formula  space group  system  experiment  theory  remark  result
Li5PS4Cl2  Amm2  +1.5% uniaxial strain along [010], other dimensions held  -  DFT-LDA  -  energy difference ΔE with respect to the unstrained lattice 0.416 meV per atom; σ (uniaxial, tension positive) 0.851 GPa
ordered In0.5Ga0.5N  Pmn21, orthorhombic  +1% uniaxial strain along [010]  -  GFN1-xTB (tight binding)  -  volume per atom 15.0 A^3/atom
ordered Sn0.2Si0.8C  P3m1, trigonal  -  -  GGA-PBEsol  -  directional harmonic mean hole mass ⟨1/mh*⟩⁻¹ 0.600 m_0; GH 152.2 GPa; VRH Young's modulus 363.3 GPa; stiffness matrix element C11 422.2 GPa; stiffness matrix element C12 99.27 GPa
Hf2ZrSi3N8  P1, triclinic  -1% biaxial strain in the (010) plane  -  GGA-PBEsol  -  calculated Eg (direct) 2.642 eV
L12 AuCu3  Pm-3m, cubic  -  volume = 13.08 Å³/atom (diffraction)  r2SCAN meta-GGA  -  volume per atom 13.1 A^3/atom
HfS2  P-3m1  on the lattice of HfSe2  -  r2SCAN meta-GGA  -  directional harmonic mean hole mass ⟨1/mh*⟩⁻¹ 0.978 m_0
Rb5CuSe3  P-62m, hexagonal  -  -  PET-MAD-S 1.6 (machine-learned potential)  without LO-TO splitting  highest optical phonon frequency at Γ 182 cm^-1
InAgTi2O6  I-42m, tetragonal  -  -  GGA-PBE  without LO-TO splitting  highest optical phonon frequency at Γ 765 cm^-1
MnCoPt2Ni4  Pmm2, orthorhombic  -  -  PET-OMat-S (machine-learned potential)  without LO-TO splitting  highest optical phonon frequency at Γ 254 cm^-1
ordered Ca0.5Sr0.5TiO3  Fm-3m, cubic  -  -  GGA-PBE  -  calculated Eg (direct) 1.903 eV
SiSn  Fmmm  -3.6% biaxial strain in the (010) plane, other dimensions held  -  GGA-PBEsol  -  energy difference ΔE with respect to the unstrained lattice 34.67 meV per atom; mean biaxial stress (tension positive) -5.856 GPa
CrI3  -  two-dimensional crystal, +1.5% biaxial strain in its plane  -  GGA-PBEsol  -  ionization energy 5.72 eV
Al2S3  R-3c, rhombohedral  +3% biaxial strain in the (0001) plane  unstrained Al2S3 (α, P61): band gap = 4.1 eV (300 K)  HSE06@PBE  -  calculated band gap Eg 3.39 eV
SnSe2  -  two-dimensional crystal  -  DFT-LDA  -  ionization energy 6.11 eV
Cd3CoSe2S2  Amm2, orthorhombic  spins ferromagnetic  -  GGA-PBE  -  largest atomic spin magnetic moment 2.322 Bohr magnetons
ordered Si0.625Ge0.375  P-43m, cubic  at 2 GPa  -  GFN1-xTB (tight binding)  -  calculated Eg (direct) 0.196 eV
Ba2BiTaO6  P4/mmm, tetragonal  -  -  SCAN  doubtful: it includes the strain energy of another functional's geometry  enthalpy of formation -2.59 eV per atom
Nb5CN4  R-3m, rhombohedral  -  -  PET-MAD-S 1.6 (machine-learned potential)  without LO-TO splitting  highest optical phonon frequency at Γ 621 cm^-1
TiV2NbSi8  Pmm2  +1% biaxial strain in the (001) plane  -  r2SCAN meta-GGA  -  a 3.498 angstrom; b 3.591 angstrom; unit-cell edge length c 13.25 angstrom; ρ_calc 4.663 g cm⁻³; average nearest-neighbour interatomic distance 2.492 angstrom; shortest Si nearest-neighbour distance 2.391 angstrom
ScLuO3  P3m1, trigonal  +0.8% biaxial strain in the (0001) plane  -  SevenNet-l3i5+D3(BJ) (machine-learned potential)  -  volume per atom 11.8 A^3/atom
ordered Sr0.5Ca0.5RuO3  Amm2, orthorhombic  -  -  AM05  -  DOS within ~0.2 eV of EF 0.675 states/eV per atom; largest atomic spin magnetic moment 0.000 Bohr magnetons
PtCdSb3  I4mm, tetragonal  -  -  rVV10  -  enthalpy of formation 0.08 eV per atom
ordered CsI0.5Br0.5  Fm-3m, cubic  -  -  GGA-PBE  doubtful: it includes the strain energy of another functional's geometry  enthalpy of formation -1.72 eV per atom
Ti3CN2  Immm, orthorhombic  -  -  r2SCAN meta-GGA  -  DOS within ~0.2 eV of EF 0.351 states/eV per atom
Mo3ReS8  Pmm2, orthorhombic  -3% uniaxial strain along [100]  -  PBE+D3(BJ)  -  a 3.038 angstrom; b 12.12 angstrom; unit-cell edge length c 5.483 angstrom; ρ_calc 6.007 g cm⁻³; average nearest-neighbour interatomic distance 2.384 angstrom; shortest Mo nearest-neighbour distance 2.382 angstrom
Ba3TaTi2O9  P4/mmm, tetragonal  +2% biaxial strain in the (001) plane, other dimensions held  -  WC  -  DOS within ~0.4 eV of EF 0.196 states/eV per atom
ThTi2O6  C2/m  +1% uniaxial strain along [001]  -  r2SCAN meta-GGA  doubtful  electron band mass 1.91 m_0
Co3Pt2Cu3  P4mm, tetragonal  -2% biaxial strain in the (001) plane  -  GGA-PBEsol  -  a 3.572 angstrom; unit-cell edge length c 7.445 angstrom; ρ_calc 13.24 g cm⁻³; average nearest-neighbour interatomic distance 2.496 angstrom; shortest Co nearest-neighbour distance 2.446 angstrom; longest Co bond length in the first coordination shell 2.679 angstrom
Cu5NiO8  R-3m  -  -  GGA-PBEsol  doubtful  enthalpy of formation -0.68 eV per atom
GeS  -  two-dimensional crystal, on the lattice of GeSe  -  rev-vdW-DF2  -  ionization energy 5.42 eV
Li2TaNbO6  R3  -1.5% biaxial strain in the (0001) plane  -  GGA-PBE  -  volume per atom 10.6 A^3/atom
Ti2RuCu  P21/m  -  -  r2SCAN meta-GGA  -  volume per atom 14.7 A^3/atom